alpha-BaSnP2O8 (uniaxial [001] strain of +2.4%) was studied in DFT (PBEsol), where its energy relative to the unstrained structure equals 2.645 meV per atom and its uniaxial stress (tension positive) equals 2.500 GPa. As measured, unstrained Ni3Fe (Pm-3m) has an ordered moment of 3 μB (for Fe, ordered alloy, approximate value, neutron scattering). Within DFT (PBE), intermetallic Ni3Fe in Pmmn (+2% (001) biaxial strain) is found to have a density of states within about 0.2 eV of the Fermi energy of 0.957 states/eV per atom, a spin polarisation near the Fermi level of -65.65 %, a maximum local spin moment of 2.841 μB, an energy relative to the unstrained structure of 8.813 meV per atom and a ⟨σ∥⟩ (tension positive) of 6.247 GPa. Within DFT (PBE), an ultrathin sheet of ordered Mo0.25W0.75Se1.5Te0.5 (uniaxial strain εyy = +2%, y in-plane and ⊥ shortest lattice vector) (remark: doubtful) is found to have an E_vac − E_VBM of 4.81 eV. Within CHGNet 0.3.0 (machine-learned potential), PdCd3 in Pm-3m is found to have a shear modulus (VRH average) of 11.22 GPa, an E_VRH of 32.24 GPa, an elastic stiffness constant C11 of 95.35 GPa, an elastic stiffness constant C12 of 78.82 GPa, an elastic stiffness constant C44 of 13.78 GPa and a polycrystalline Poisson's ratio ν (Hill average) of 0.436. LiAgNb2O6 (lithium silver niobium oxide) in R3 (+3.6% (0001) biaxial strain) was studied in PET-OMAD-S (machine-learned potential), where its energy relative to the unstrained structure equals 27.25 meV per atom and its ⟨σ∥⟩ (tension positive) equals 9.660 GPa. Within r2SCAN+rVV10, molybdomenite (PbSeO3) is found to have an incompressibility of 56 GPa. intermetallic Mn3Rh3Sn2 in P4mm was studied in PET-OMat-S (machine-learned potential), where its shear modulus (VRH average) equals 51.94 GPa, its E_VRH equals 132.1 GPa, its elastic stiffness constant C11 equals 139.0 GPa, its elastic stiffness constant C12 equals 54.12 GPa, its elastic stiffness constant C13 equals 87.84 GPa and its elastic stiffness constant C33 equals 141.6 GPa. Within DFT (PBE), Li4MoO4 (lithium molybdenum oxide) in I4/m is found to have a crystal density of 3.282 g cm⁻³, an average nearest-neighbour interatomic distance of 1.929 Å, a lattice parameter a of 7.680 Å, a lattice constant c of 3.220 Å and a mean Mo-site bond distance (CN = 4) of 1.927 Å. When unstrained CdCl2 (R-3m) is measured, the band gap is 6.4 eV (single crystal, near-normal-incidence reflectance). Within HSE06@PBE, CdCl2 in R-3m (-2% uniaxial strain along [11-20]) is found to have a calculated band-gap energy of 4.75 eV. Within rigid-ion Morse (force field), GeSi3O8 in Cmmm is found to have a volume of 8.6 Å³ per atom. intermetallic AuCuCd4Sn4 in C2 was studied in MACE-MPA-0 (machine-learned potential), where its volume equals 24.2 Å³ per atom. In experiments on unstrained CaTiO3 (perovskite, Pnma), the shear modulus is 104 GPa. Within rigid-ion Morse (force field), CaTiO3 (calcium titanium oxide) in Pm-3m (in the unit cell of SrTiO3) is found to have a shear modulus (VRH average) of 87.40 GPa, an E_VRH of 215.3 GPa, an elastic stiffness constant C11 of 215.8 GPa, an elastic stiffness constant C12 of 92.68 GPa and an elastic stiffness constant C44 of 110.6 GPa. Within DFT (PBE), MgCd2STe2 in Imm2 (+1% biaxial strain in the (100) plane) (remark: without LO-TO splitting) is found to have a highest-frequency Γ mode without LO–TO splitting of 287 cm-1. ordered In0.5Ga0.25Al0.25As0.75P0.25 in Cm (-1.2% (001) biaxial strain) was studied in DFT (PBEsol), where its volume equals 24.3 Å³ per atom. Within DFT (PBE), intermetallic Na2Zn in I4/mcm is found to have a lowest optical-branch frequency at the BZ center (negative for an imaginary mode) of 76.37 cm-1. SnMoS4 (tin molybdenum sulfide) in P-3m1 was studied in rev-vdW-DF2, where its ΔHf equals -0.54 eV per atom. Sc2AlBN4 in Cm (in the unit cell of Ga2AlBN4) was studied in rev-vdW-DF2 (remark: doubtful), where its direction-averaged hole mass mh (harmonic mean) equals 2.119 mₑ. In3Ga2AlP6 (indium gallium aluminum phosphide) in P3m1 (-1.2% (0001) biaxial strain) was studied in DFT (PBEsol), where its lattice parameter a equals 3.956 Å, its lattice constant c equals 19.80 Å, its crystal density equals 4.313 g cm⁻³, its average nearest-neighbour interatomic distance equals 2.403 Å, its shortest bond length from Ga to its first coordination sphere equals 2.343 Å and its longest Ga–X distance (X = first-shell neighbor) equals 2.402 Å. Within PBE+D3(BJ), HfPtSe4 (hafnium platinum selenide) in P2/m (under an applied pressure of 6 GPa) is found to have a volume of 20.0 Å³ per atom. Within DFT (PBEsol), ordered In0.2Al0.8P in R3m (uniaxial [0001] strain of -2%) is found to have an average electron effective mass of 0.34 mₑ. alpha-Zr was studied in DFT (PBEsol), where its density of states within about 0.2 eV of the Fermi energy equals 1.013 states/eV per atom, its intraband plasma frequency ωp (isotropic average) equals 4.143 eV, its free-carrier plasma energy in the ab plane equals 3.956 eV, its unscreened plasma frequency along c equals 4.494 eV, its (ρλ)_avg over directions equals 12.49 10⁻¹⁶ Ω m² and its bulk resistivity × MFP, basal plane equals 14.99 10⁻¹⁶ Ω m². Within DFT (PBE), Si2P2O in I4/mmm is found to have a crystal density of 2.293 g cm⁻³, an average nearest-neighbour interatomic distance of 1.928 Å, a lattice parameter a of 4.410 Å, a lattice constant c of 9.988 Å and a mean P-site bond distance (CN = 4) of 2.367 Å. Within rVV10, MnSbS3 in R-3 is found to have a lattice parameter a of 6.438 Å, a lattice constant c of 17.68 Å, a crystal density of 4.283 g cm⁻³, an average nearest-neighbour interatomic distance of 2.425 Å, a shortest bond length from S to its first coordination sphere of 2.366 Å and a longest S–X distance (X = first-shell neighbor) of 2.929 Å. An ultrathin sheet of ordered PbSi2As1.5P1.5 was studied in DFT (PBEsol) (remark: doubtful), where its electron affinity χ equals 4.49 eV.